Computed values

AlGa<sub>3</sub>N<sub>4</sub> (P-43m, cubic), Si<sub>Al</sub> defect, 1 of 4 replaced by DFT (LDA) (remark: doubtful: it includes the strain energy of another functional's geometry) => substitution energy 1.9 eV
fcc copper (111) surface, 4.1 Å slab by SevenNet-l3i5 (machine-learned potential) => γ<sub>surf</sub> 1.3 J m-2 [experimental value: Cu (Fm-3m): mean surface energy 1.67 J/m²]
chalcopyrite copper indium diselenide (110) surface (I-42d, tetragonal), 8.2 Å slab by DFT (PBE) (remark: doubtful: it includes the strain energy of another functional's geometry) => γ<sub>surf</sub> 0.3 J m-2
diamond-cubic germanium (111) surface (Fd-3m, cubic), film thickness: 6.6 Å, termination: H by DFT (LDA) => conduction band minimum below the vacuum level 3.3 eV
PtSnS<sub>4</sub> (C2/m, monoclinic), isolated sheet, 2L by r2SCAN+D3(BJ) => theoretical min. direct gap 1.595 eV
CdK<sub>4</sub>P<sub>2</sub> (R-3m, rhombohedral) by DFT (PBEsol) => Voigt–Reuss–Hill shear modulus 8.73 GPa, VRH Young's modulus 22.46 GPa, C<sub>11</sub> 31.28 GPa, C<sub>12</sub> 10.47 GPa, C<sub>13</sub> 8.24 GPa, C<sub>33</sub> 42.63 GPa
Ba2BiTaO6 (C2/m), (010) surface, 6.1 Å film by DFT (PBE) => theoretical min. direct gap 2.953 eV [experimental value: Ba2BiTaO6 (R-3): band gap 3.2 eV (film, 40 nm, optical absorption)]
1T-PtSe2 (P-3m1), Te substituting for Se, 1 in 18 by r2SCAN+SOC => DOS near E<sub>F</sub> (about ±0.4 eV) 0.228 states/eV per atom
Ni<sub>2</sub>ThGe<sub>2</sub> (I4/mmm, tetragonal), Sb<sub>Ge</sub> defect, +0.75% biaxial strain in the (001) plane (indexed on the ordered cell), 5.56% Sb doping by DFT (r2SCAN) => DOS near E<sub>F</sub> (about ±0.4 eV) 0.602 states/eV per atom
SnIn (010) surface (C2/m, monoclinic), 4.9 Å slab by DFT (PBEsol) (remark: doubtful: the k-mesh, or the interpolation on it, may be too coarse) => DOS near E<sub>F</sub> (about ±0.2 eV) 0.542 states/eV per atom
RuMoN<sub>2</sub> (100) surface (Pnnm, orthorhombic), 4.9 Å slab by DFT (PBE) => theoretical band gap E<sub>g</sub> 0.0 eV
Cd2HgZnS4 (P3m1), neutral Cd-on-Zn antisite, 32-atom cell, from the pure elements by DFT (PBEsol) => formation energy 0.2 eV
scandium aluminate perovskite (001) surface (Pnma, orthorhombic), 7.4 Å slab by DFT (PBEsol) => mean nearest-neighbour (NN) spacing 1.911 Å, geometric slab thickness excluding atomic radii 6.594 Å, shortest interatomic contact 1.837 Å
AgAl (P-6m2), neutral Al interstitial, under +0.8% of biaxial strain in the (0001) plane, 36-atom cell, Ag-rich by DFT (PBEsol) => formation energy 3.5 eV
MoSiC<sub>2</sub> (P-4m2, tetragonal), (001) biaxial strain ε<sub>∥</sub> = +1%, ordered-cell indexing by DFT (PBE) => DOS near E<sub>F</sub> (about ±0.4 eV) 0.661 states/eV per atom
SnPbSi3Ge5 (Cm) by PET-OMat-S (machine-learned potential) => S-wave velocity of the polycrystalline material 2.615 km/s, θ<sub>D</sub>^el 293.9 K
W<sub>2</sub>SSe<sub>3</sub> (C2/m, monoclinic), isolated sheet, 2L by r2SCAN+D3(BJ) => cleavage energy 0.5 J m-2
Ga<sub>4</sub>In<sub>2</sub>P<sub>2</sub>SbAs<sub>3</sub> (P1, triclinic) by HSE06@PBE => theoretical band gap E<sub>g</sub> 0.9 eV
trigonal tellurium (10-11) surface (P3<sub>1</sub>21, trigonal), 9.5 Å slab by SCAN (remark: doubtful: it includes the strain energy of another functional's geometry) => γ<sub>surf</sub> 0.2 J m-2
AlTi<sub>5</sub> (P-62m, hexagonal) by DFT (PBE) => ρ<sub>0λ</sub> along c 15.28 10⁻¹⁶ Ω m²
AlAuS<sub>3</sub> (Cc, monoclinic) by DFT (PBE) (remark: doubtful: it includes the strain energy of another functional's geometry) => formation energy from the elements -0.4 eV atom⁻¹
MoSSe (P3m1, trigonal), neutral V<sub>S</sub> defect (site 2 of 4), 36-atom supercell by PBE+D3(BJ) => average displacement of first-nearest-neighbor atoms away from the defect site 0.005 Å, largest atomic shift in the host crystal 0.086 Å
GaAl<sub>3</sub>As<sub>4</sub> (P-43m, cubic) by PBEsol+D3(BJ) => formation energy from the elements -0.4 eV atom⁻¹
PbCsI<sub>2</sub>Br perovskite (P4/mmm, tetragonal) by hybrid DFT (HSE06) (remark: doubtful: it includes the strain energy of another functional's geometry) => enthalpy of mixing ΔH<sub>mix</sub> from the Pm-3m end members CsPbBr<sub>3</sub> and CsPbI<sub>3</sub> 3.111 meV per atom